Calculated properties

Formula & Space group & System & Theory & Result & measured \\
\hline
Ru₁₁PtO₄₈ & No. 5 & - & hybrid DFT (HSE06) & calculated band-gap energy 2.25 eV & - \\
Sc₂SiTe (10-14) surface & No. 166 & - & DFT (r2SCAN) & surface energy 0.67 J m-2 & - \\
Hg₃Mg₄CaSi₈P₁₆ & No. 82 & - & r2SCANh & calculated band gap with SOC 2.17 eV; ρ_calc 3.57 g cm⁻³; energy relative to competing phases 34 meV atom⁻¹ & - \\
MnRh6Zn5 & Cmmm & (010) surface & DFT (r2SCAN) & surface energy 1.85 J m-2 & - \\
Ga2Te5 & I4/m & - & r2SCAN+rVV10 & incompressibility 24 GPa & - \\
Si₂Te (010) surface & No. 63 & - & r2SCAN+D4 & surface energy 0.13 J m-2 & - \\
wurtzite-derived zinc antimony nitride & - & - & HSE06+D3 & calculated band-gap energy 1.69 eV & Zn2SbN3 (alloy, P63mc): band gap 1.55 eV (film, 4.25 K, near-band-edge photoluminescence) \\
Al₂₄Ga₇ScN₃₂ (100) surface & No. 8 & - & DFT (r2SCAN) & surface energy 2.12 J m-2 & - \\